Computed values

At the PBEsol level, NbPt<sub>2</sub>Ge<sub>3</sub> (niobium platinum germanide) [Pm] shows a lowest optical phonon frequency at Γ (imaginary shown as negative) of 87.70 1/cm, a total EPC strength λ of 0.508 and an electronic mean free path at room temperature of 3.950 nm.
According to PET-OMAD-S (machine-learned potential), intermetallic Ca<sub>2</sub>AgAu [Amm2] (remark: without LO-TO splitting) has an ω<sub>max</sub>(Γ) of 198 1/cm.
According to r²SCAN, InGa4As4Bi [Imm2] has an atomic volume of 25.6 Å³ per atom.
According to HSE06+BSE, beta-Si3N4 [P63/m] has a refractive index at 589 nm including excitonic effects of 2.145. Measurements on it find a refractive index of 2.04 (β, single crystal, at 589 nm, along c, immersion).
At the HSE06 level, Rb2AuBr [R3m] shows a ρ<sub>calc</sub> of 4.242 g/cm^3, a ⟨d<sub>NN</sub>⟩ of 3.518 Å, a cell length a of 4.855 Å, a lattice parameter c of 25.76 Å and a ⟨d⟩ from the Br site to its 6 NNs of 3.511 Å.
At the PET-OMat-S (machine-learned potential) level, intermetallic HfTiAg<sub>4</sub>Al<sub>2</sub> [P-6m2] shows a lowest optical phonon frequency at Γ (imaginary shown as negative) of 44.07 1/cm.
At the PET-MAD-S 1.6 (machine-learned potential) level, RuAsSe [P2<sub>1</sub>/c] (on the lattice of FeAsSe) (remark: without LO-TO splitting) shows an ω<sub>max</sub>(Γ) of 360 1/cm.
According to r2SCAN+SOC, V2AlC [R-3m] (on the lattice of Ti2AlC) has a near-Fermi-level density of states (DOS, window half-width ≈ 0.2 eV) of 0.889 states/eV per atom and a mean Fermi speed of 2.386 10⁵ m/s.
At the MACE-MPA-0 (machine-learned potential) level, TaP [I41md] (+0.8% biaxial strain in the (001) plane) (remark: without LO-TO splitting) shows an ω<sub>max</sub>(Γ) of 332 1/cm. When unstrained TaP (I41md) is measured, the highest zone-centre phonon is 411 cm⁻¹ (single crystal, Raman at room temperature).
At the OFR2 level, AsOBr [P4/nmm] (remark: doubtful: it includes the strain energy of another functional's geometry) shows a heat of formation of -0.75 eV/atom.
According to HSE06, Ba<sub>2</sub>LuPO<sub>6</sub> [Fm-3m] has a calculated VBM–CBM gap of 6.29 eV.
According to r²SCAN, CsCu<sub>2</sub>Cl<sub>2</sub>I [P2<sub>1</sub>/m] has a cell length a of 7.646 Å, a lattice constant b of 5.547 Å, a lattice parameter c of 8.798 Å, a ρ<sub>calc</sub> of 4.364 g/cm^3, a ⟨d<sub>NN</sub>⟩ of 2.595 Å and an interaxial angle β in the conventional cell of 111.0 degrees.
According to HSE06, Ir<sub>3</sub>Pd<sub>3</sub>Ge<sub>2</sub>Si [Amm2] (remark: doubtful: it includes the strain energy of another functional's geometry) has a heat of formation of -0.47 eV/atom.
According to HSE03, intermetallic LaIrGa<sub>5</sub> [P4/mmm] (remark: without LO-TO splitting) has an ω<sub>max</sub>(Γ) of 226 1/cm.
According to PET-OMat-S (machine-learned potential), RuNiAgAl2 [I4mm] (+2.25% biaxial strain in the (001) plane, other dimensions held) has an energy difference ΔE with respect to the unstrained lattice of 13.73 meV per atom and an average in-plane stress (tensile positive) of 6.698 GPa.
According to PBEsol, KBiSTe [R3m] has a lowest optical phonon frequency at Γ (imaginary shown as negative) of 70.71 1/cm, an average high-frequency dielectric constant of 9.975, an average lattice thermal conductivity at room temperature of 1.591 W/m·K, a phonon thermal conductivity κ<sub>ph</sub> in the plane normal to c at room temperature of 1.851 W/m·K, a c-axis lattice thermal conductivity at room temperature of 1.073 W/m·K and an isotropic average of the lattice thermal conductivity tensor at room temperature in the absence of isotopic disorder of 1.597 W/m·K.
At the PBEsol level, BaLa2SnO6 [R3] shows a bulk modulus K of 101 GPa.
At the r2SCAN+D3(BJ) level, I<sub>3</sub>BrCl<sub>4</sub> [Pm] shows an atomic volume of 36.0 Å³ per atom.
At the MS2 level, rock-salt TaC shows a heat of formation of -0.58 eV/atom. Experiment gives it a formation enthalpy of -144.1 kJ/mol (298 K).
According to PBEsol, Ba4RhAsBrCl [P2/m] (remark: without LO-TO splitting) has an ω<sub>max</sub>(Γ) of 153 1/cm.
According to PBEsol, Na<sub>2</sub>MnSnBr<sub>6</sub> (sodium manganese tin bromide) [R3] (remark: without LO-TO splitting) has an ω<sub>max</sub>(Γ) of 162 1/cm.
According to MS2, intermetallic ScV<sub>2</sub>Al<sub>4</sub> [I4/mmm] has a heat of formation of -0.37 eV/atom.
According to LDA, FeSi<sub>2</sub> (iron silicide) [Fm-3m] (+1% biaxial strain in the (111) plane, other dimensions held) has a calculated VBM–CBM gap of 0.00 eV. In the lab, unstrained FeSi2 (β, Cmce) shows a band gap of 0.87 eV (pseudo-direct, approximate).
According to r2SCAN+rVV10, W2TiMoS8 [Pmm2] has a near-Fermi-level density of states (DOS, window half-width ≈ 0.4 eV) of 0.252 states/eV per atom.